Simulation summary

Compound	Space group	Theory	Volume [Å³/atom]	experimental value
PtTl	P63/mmc	r²SCAN+rVV10	21.4	-
Ba2Ni2Si	R-3m, No. 166	r²SCAN+rVV10	26.2	-
Cu2CdSiTe2Se2	C2, No. 5	r2SCAN meta-GGA	25.1	-
indium gallium zinc oxide	R3m, No. 160	r2SCAN meta-GGA	11.7	-
Sr23Sn4VO32	Cmmm, No. 65	r²SCANh	17.0	-
Ba8Sr8Ti15SnO48	I4mm, No. 107	r²SCANh	12.4	-
AcRh3Sn2	P6/mmm	r2SCAN meta-GGA	20.6	-
Al2GeSe	I-42d	r2SCAN meta-GGA	23.7	-
SrMg7Hg8Cd16Se32	P-42m, No. 111	HSEsol	28.0	-
B20 rhodium germanide	-	r2SCAN meta-GGA	14.8	RhGe (Pnma): volume = 15.01 Å³/atom (diffraction)
CaGaAlSe4	Ama2, No. 40	r²SCAN+rVV10	24.9	-
ZrRhSi2	Pnma	r2SCAN meta-GGA	15.2	-
Bi2GeO5	C2/m, No. 12	r2SCAN meta-GGA	14.1	Bi2GeO5 (Cmc21): volume = 14.46 Å³/atom (diffraction)
Sr4Ru4O11	Pm, No. 6	r2SCAN meta-GGA	12.8	-
K2(N3)Br	P4/mbm, No. 127	HSE06 hybrid DFT	22.2	-
Ag8Mg3Ga4NbF28	P1, No. 1	r2SCAN meta-GGA	13.1	-